Relaxed structures from a DFT study of interstitial N in ZnS (F-43m)

They can include metastable forms and reference structures, such as a clean host or a free molecule. Learned potentials proposed many of the starting structures, and made any amorphous part.

A periodic cell (NS27Zn27, charge -2, net moment 1 μB), relaxed in DD-RSH-CAM with forces of up to 0.32 eV/Å left:
55
Lattice="-8.0852 0 8.0852 0 8.0852 8.0852 -8.0852 8.0852 0" pbc="T T T"
Zn -2.699 0.108 2.662
Zn -0.1 2.707 2.674
Zn -8.007 5.412 2.654
Zn -2.716 5.4 2.699
Zn -5.416 8.024 2.662
S -4.056 4.039 4.061
S -6.74 6.74 4.067
S -9.443 9.441 4.071
Zn -8.016 2.708 5.443
Zn -5.397 5.401 5.42
Zn -8.103 8.086 5.449
Zn -10.789 10.785 5.424
Zn -5.412 0.109 5.456
Zn -0.103 5.41 5.461
Zn -2.696 8.025 5.452
S -9.498 6.685 6.678
S -6.715 9.458 6.703
S -6.719 4.061 6.808
S -4.056 6.718 6.804
S -12.126 9.468 6.815
S -9.467 12.117 6.811
Zn -8.1 0.03 8.099
Zn -8.097 5.48 8.103
Zn -10.72 8.083 8.093
Zn -5.476 8.081 8.11
Zn -8.097 10.705 8.101
Zn -10.795 13.469 8.149
Zn -13.456 10.82 8.156
S -9.478 4.062 9.395
S -12.138 6.718 9.4
S -4.07 9.468 9.389
S -12.116 12.138 9.421
S -6.726 12.118 9.391
S -6.692 6.681 9.532
S -14.843 9.444 9.462
S -9.478 9.458 9.5
S -9.429 14.85 9.458
Zn -8.091 8.085 10.753
Zn -5.408 10.786 10.779
Zn -10.921 10.919 11.091
Zn -13.363 13.368 11.115
S -9.454 6.74 12.136
S -12.14 9.181 12.14
S -6.752 9.443 12.133
S -9.159 12.128 12.115
N -12.142 12.195 12.143
S -12.14 15.151 12.146
S -15.123 12.123 12.172
Zn -13.359 10.918 13.193
Zn -10.918 13.37 13.17
S -9.441 9.446 14.825
S -14.852 14.849 14.829
S -12.164 12.143 14.865
Zn -10.829 10.822 16.132
Zn -13.486 13.472 16.137

A periodic cell (NS27Zn27, charge -3), relaxed in DD-RSH-CAM:
55
Lattice="-8.0852 0 8.0852 0 8.0852 8.0852 -8.0852 8.0852 0" pbc="T T T"
Zn -2.703 2.7 0.057
Zn -5.429 5.423 0.07
Zn -2.691 0.066 2.694
Zn -0.057 2.698 2.707
Zn -8.044 5.421 2.687
Zn -5.416 8.056 2.698
S -4.055 4.043 4.058
S -6.756 6.755 4.07
S -9.43 9.427 4.074
Zn -5.42 0.069 5.423
Zn -8.057 2.702 5.407
Zn -5.409 5.409 5.413
Zn -0.067 5.419 5.428
Zn -2.698 8.059 5.412
Zn -10.782 10.781 5.417
Zn -8.103 8.085 5.486
S -9.511 6.67 6.687
S -6.703 9.476 6.708
S -6.76 4.06 6.763
S -4.064 6.757 6.76
S -12.124 9.429 6.77
S -9.431 12.117 6.769
Zn -2.685 5.42 8.048
Zn -8.101 0.03 8.098
Zn -5.408 2.698 8.059
Zn -8.095 5.48 8.103
Zn -10.711 8.087 8.096
Zn -5.484 8.082 8.109
Zn -8.099 10.703 8.101
S -12.12 12.138 9.188
S -9.435 4.06 9.439
S -12.129 6.757 9.441
S -14.838 9.443 9.447
S -4.069 9.428 9.432
S -6.764 12.117 9.434
S -9.434 14.844 9.438
S -6.678 6.665 9.523
S -9.492 9.477 9.497
Zn -8.091 8.085 10.714
Zn -10.785 5.409 10.786
Zn -5.413 10.781 10.783
Zn -11.036 11.05 11.038
Zn -13.245 13.261 11.041
S -9.438 6.756 12.131
S -12.143 9.196 12.14
S -6.765 9.43 12.128
S -9.187 12.145 12.124
N -12.14 12.152 12.149
S -12.138 15.109 12.147
S -15.096 12.137 12.163
Zn -13.249 11.047 13.253
Zn -11.037 13.264 13.254
S -9.446 9.446 14.837
S -14.848 14.845 14.848
S -12.162 12.142 15.103

A periodic cell (NS27Zn27, net moment 1 μB), relaxed in HSE06 with forces of up to 0.18 eV/Å left:
55
Lattice="-8.0852 0 8.0852 0 8.0852 8.0852 -8.0852 8.0852 0" pbc="T T T"
Zn -5.393 5.414 0.02
Zn -5.463 7.873 2.509
Zn -5.359 2.721 2.708
Zn -10.742 8.11 2.717
S -4.001 4.049 4.061
S -6.75 6.672 4.055
S -9.379 9.447 4.062
S -4.427 8.759 4.359
Zn -8.076 2.712 5.399
Zn -5.374 5.37 5.413
Zn -10.7 5.49 5.434
Zn -13.448 8.11 5.405
Zn -7.956 8.166 5.4
Zn -10.732 10.798 5.406
Zn -8.062 13.485 5.421
Zn -2.596 7.873 5.518
S -12.096 9.454 6.749
S -6.645 9.561 6.732
S -6.728 4.034 6.765
S -4.04 6.65 6.842
S -9.332 6.828 6.76
S -9.397 12.132 6.773
Zn -8.09 0.029 8.075
Zn -10.742 2.715 8.119
Zn -8.043 5.431 8.103
Zn -10.718 8.145 8.09
Zn -5.362 8.152 8.065
Zn -13.445 10.793 8.096
Zn -8.065 10.769 8.123
Zn -10.738 13.445 8.148
S -9.363 4.044 9.448
S -12.037 6.702 9.373
S -6.717 6.812 9.434
S -14.794 9.418 9.434
S -12.142 12.16 9.447
S -9.404 14.84 9.447
S -9.462 9.495 9.517
S -4.003 9.453 9.457
S -6.718 12.138 9.451
Zn -10.738 5.379 10.784
Zn -5.377 5.466 10.775
Zn -8.066 8.14 10.794
Zn -16.116 10.785 10.806
Zn -10.79 10.909 10.85
Zn -8.085 13.467 10.783
S -9.372 6.716 12.12
S -14.819 12.205 12.115
S -6.709 9.46 12.151
N -12.033 10.321 12.233
S -9.386 12.193 12.182
S -12.093 14.853 12.151
Zn -13.367 11.086 13.511
S -9.456 9.427 14.804
S -14.806 14.845 14.84
S -12.015 12.257 14.928

A periodic cell (NS27Zn27, net moment 1 μB), relaxed in DD-RSH-CAM with forces of up to 0.17 eV/Å left:
55
Lattice="-8.0852 0 8.0852 0 8.0852 8.0852 -8.0852 8.0852 0" pbc="T T T"
Zn -5.393 5.414 0.021
Zn -5.463 7.879 2.51
Zn -5.358 2.72 2.707
Zn -8.083 5.385 2.698
Zn -10.74 8.108 2.717
S -4 4.048 4.06
S -6.745 6.673 4.055
S -9.378 9.445 4.063
S -4.437 8.783 4.365
Zn -8.075 2.709 5.401
Zn -5.372 5.367 5.413
Zn -10.7 5.488 5.434
Zn -13.449 8.107 5.406
Zn -7.949 8.166 5.399
Zn -10.73 10.797 5.405
Zn -8.063 13.482 5.423
Zn -2.607 7.878 5.505
S -12.095 9.453 6.746
S -6.649 9.564 6.741
S -6.728 4.033 6.764
S -4.041 6.65 6.841
S -9.33 6.83 6.756
S -9.397 12.131 6.776
Zn -8.096 0.032 8.071
Zn -10.741 2.713 8.12
Zn -8.043 5.431 8.102
Zn -10.717 8.143 8.086
Zn -5.359 8.15 8.066
Zn -13.445 10.791 8.094
Zn -8.071 10.768 8.131
Zn -10.74 13.442 8.15
S -9.362 4.046 9.446
S -12.034 6.705 9.373
S -6.714 6.81 9.434
S -14.797 9.419 9.43
S -12.143 12.154 9.448
S -9.403 14.84 9.444
S -9.463 9.49 9.521
S -4.003 9.451 9.457
S -6.718 12.139 9.451
Zn -10.737 5.379 10.784
Zn -5.375 5.462 10.777
Zn -8.062 8.136 10.797
Zn -16.118 10.783 10.805
Zn -10.777 10.909 10.847
S -9.371 6.716 12.118
S -14.821 12.201 12.114
S -6.706 9.46 12.151
N -12.032 10.338 12.231
S -9.382 12.194 12.183
S -12.092 14.852 12.15
Zn -13.378 11.075 13.521
S -9.463 9.428 14.797
S -14.809 14.846 14.841
S -12.014 12.255 14.929
